{"formula": "stannite-type Cu2CdGeTe4", "xc": "DFT-HSE06", "remark": "doubtful", "theoretical maximum bandgap in the neighbourhood of the Fermi energy [eV]": 0.677}
{"formula": "monoclinic PbTi3O7", "sg": "P2_1/m", "case": "Sb atom occupying a Pb lattice site (SbPb), on 1 of 4 sublattice sites", "xc": "DFT-r2SCAN", "unit-cell edge length a [Å]": 6.574, "b-axis lattice constant [Å]": 3.801, "unit-cell parameter c [Å]": 10.73, "mean dopant-site bond length (CN = 5) [Å]": 2.276, "relative variation of the volume per atom [%]": -0.813}
{"formula": "tetragonal TiRu4Ge3(100)", "sg": "I4/mmm", "case": "6.4 Å thick layer", "xc": "DFT-r2SCAN", "surface energy [J/m²]": 1.7}
{"formula": "monoclinic FeCoSb4", "sg": "P2/m", "case": "neutral Co-on-Fe antisite defect (CoFe), 24-atom host supercell", "xc": "PBEsol+DMFT", "maximum long-time d-shell magnetic moment in the paramagnetic phase [Bohr magnetons]": 0.616, "highest instantaneous on-site magnetic moment of the d electrons [Bohr magnetons]": 1.715}
{"formula": "tetragonal TiRu3Al2(101)", "sg": "P4/mmm", "case": "11.4 Å thick layer", "xc": "HISS", "D(E) averaged from about 0.2 eV below to about 0.2 eV above EF [states/eV per atom]": 0.330}
{"formula": "orthorhombic CrRuPt4", "sg": "Amm2", "xc": "DFT-r2SCAN", "remark": "doubtful", "D(E) averaged from about 0.4 eV below to about 0.4 eV above EF [states/eV per atom]": 0.987, "spin polarization around the Fermi energy [%]": 37.64, "maximum local spin moment [Bohr magnetons]": 3.198, "CrRu5–CrPt5 mixing energy (P-62m endmembers as reference) [meV per atom]": -20.66}
{"formula": "ε-dititanium nitride", "sg": "P4_2/mnm", "xc": "SevenNet-l3i5 (machine-learned potential)", "E_form [eV atom⁻¹]": -1.4, "experiment": "formation enthalpy = -397.4 kJ/mol (handbook value quoted as experimental)"}
{"formula": "rhombohedral MgNi4P2(11-20)", "sg": "R-3m", "case": "3.8 Å thick layer", "xc": "r2SCAN+rVV10", "D(E) averaged from about 0.2 eV below to about 0.2 eV above EF [states/eV per atom]": 0.544}